Computed values

Q: What does EAM (force field) give for L10 NiPt?
A: The atomic volume is 13 Å³/atom.

Q: What does PBE give for tetragonal ordered Sr0.5Ca0.5TiO3 (No. 107)?
A: The atomic volume is 12 Å³/atom.

Task: estimate the PBEsol result for MgZnO2 (P-6m2) (-0.8% uniaxial strain along [0001]).
Answer: atomic volume 11 Å³/atom

Q: What does MACE-MPA-0 (machine-learned potential) give for rhombohedral ordered Al0.4Ga0.6P (No. 160)?
A: The atomic volume is 21 Å³/atom.

Task: estimate the LDA result for monoclinic Al5Mo3Ru3 (No. 8) ((001) biaxial strain, ε = +1.2%).
Answer: atomic volume 14 Å³/atom

Task: estimate the r2SCAN result for VTiC2 (P4/mmm).
Answer: atomic volume 10 Å³/atom

Task: estimate the PBE result for GaP.
Answer: atomic volume 21 Å³/atom
Measurements on it find a volume of 20.24 Å³/atom (diffraction).

Task: estimate the PET-OMAD-S (machine-learned potential) result for Cs2RbBiF6 (Fm-3m).
Answer: atomic volume 23 Å³/atom
In experiments on it, the volume is 22.96 Å³/atom (diffraction).

Task: estimate the PBEsol result for rhombohedral AgAlO8Pt3 (No. 160) ((0001) biaxial strain, ε = -1%).
Answer: atomic volume 12 Å³/atom

Q: What does PBEsol give for orthorhombic PtSi2Zr (No. 31) ((001) biaxial strain, ε = +3%)?
A: The atomic volume is 16 Å³/atom.

Task: estimate the PBEsol result for rock-salt InN (No. 225).
Answer: atomic volume 13 Å³/atom
In experiments on InN (P63mc), the volume is 15.39 Å³/atom (diffraction).

Task: estimate the MEAM (force field) result for bcc Mg.
Answer: atomic volume 23 Å³/atom
Experiment gives Mg (P63/mmc) a volume of 23.79 Å³/atom (diffraction).